Relaxed structures from a DFT study of Mn on Mo's site in MoS2 (P63/mmc)

They can include metastable forms and reference structures, such as a clean host or a free molecule. Learned potentials proposed many of the starting structures, and made any amorphous part.

A periodic cell (MnMo17S36, charge +1), relaxed in DD-RSH-CAM with forces of up to 0.13 eV/Å left:
54
Lattice="9.5196 0 0 4.7598 8.2442 0 0 0 12.4361" pbc="T T T"
S 1.586 0.911 1.591
S 4.765 0.906 1.554
S 7.948 0.926 1.593
S 3.168 3.663 1.578
S 6.346 3.669 1.575
S 9.515 3.674 1.585
S 4.762 6.411 1.574
S 7.946 6.423 1.55
S 11.097 6.426 1.552
Mo 3.207 1.82 3.106
Mo 6.311 1.83 3.106
Mn 9.522 1.838 3.105
Mo 4.755 4.576 3.105
Mo 7.915 4.622 3.105
Mo 11.112 4.619 3.104
Mo 6.371 7.291 3.105
Mo 9.521 7.33 3.105
Mo 12.673 7.297 3.104
S 1.586 0.911 4.622
S 7.949 0.924 4.616
S 3.167 3.664 4.632
S 6.348 3.668 4.635
S 9.515 3.674 4.62
S 4.762 6.409 4.635
S 4.765 0.905 4.657
S 7.946 6.422 4.659
S 11.098 6.425 4.657
S 3.173 1.831 7.792
S 6.347 1.831 7.792
S 9.52 1.832 7.793
S 4.76 4.58 7.792
S 7.934 4.58 7.791
S 11.106 4.58 7.791
S 6.347 7.329 7.792
S 9.52 7.329 7.793
S 12.694 7.33 7.791
Mo 1.591 0.921 9.325
Mo 4.764 0.921 9.325
Mo 7.938 0.921 9.324
Mo 3.178 3.668 9.324
Mo 6.352 3.668 9.324
Mo 9.524 3.668 9.324
Mo 4.764 6.417 9.325
Mo 7.937 6.416 9.324
Mo 11.111 6.416 9.324
S 3.173 1.832 10.858
S 6.348 1.832 10.858
S 9.52 1.833 10.856
S 4.76 4.581 10.856
S 7.934 4.58 10.857
S 11.106 4.58 10.857
S 6.347 7.33 10.858
S 9.521 7.328 10.856
S 12.693 7.33 10.857

A periodic cell (MnMo17S36, charge -1, net moment 2 μB), relaxed in DD-RSH-CAM with forces of up to 0.17 eV/Å left:
54
Lattice="9.5196 0 0 4.7598 8.2442 0 0 0 12.4361" pbc="T T T"
S 9.514 3.774 1.549
S 1.643 0.871 1.56
S 4.77 0.904 1.553
S 7.949 0.919 1.605
S 3.136 3.645 1.588
S 6.353 3.662 1.584
S 4.76 6.391 1.572
S 7.939 6.431 1.553
S 11.099 6.44 1.553
Mo 3.202 1.786 3.104
Mo 6.314 1.818 3.107
Mn 9.506 1.83 3.105
Mo 4.743 4.559 3.105
Mo 7.917 4.643 3.106
Mo 11.083 4.639 3.105
Mo 6.355 7.264 3.105
Mo 9.518 7.335 3.105
Mo 12.684 7.28 3.104
S 1.641 0.872 4.647
S 7.949 0.918 4.606
S 3.136 3.644 4.622
S 6.353 3.663 4.628
S 4.759 6.392 4.638
S 4.769 0.902 4.658
S 9.514 3.776 4.664
S 7.94 6.431 4.657
S 11.101 6.44 4.657
S 3.174 1.833 7.789
S 6.348 1.833 7.789
S 9.521 1.834 7.789
S 4.76 4.58 7.788
S 7.933 4.581 7.79
S 11.107 4.581 7.788
S 6.346 7.329 7.79
S 9.521 7.33 7.79
S 12.695 7.33 7.789
Mo 1.592 0.92 9.324
Mo 4.764 0.921 9.324
Mo 7.939 0.921 9.324
Mo 3.177 3.668 9.324
Mo 6.35 3.668 9.324
Mo 9.524 3.669 9.324
Mo 4.764 6.415 9.324
Mo 7.937 6.416 9.324
Mo 11.111 6.416 9.323
S 3.174 1.832 10.86
S 6.349 1.832 10.859
S 9.522 1.833 10.858
S 4.76 4.58 10.859
S 7.933 4.58 10.858
S 11.107 4.581 10.859
S 6.347 7.328 10.858
S 9.522 7.329 10.858
S 12.695 7.329 10.859
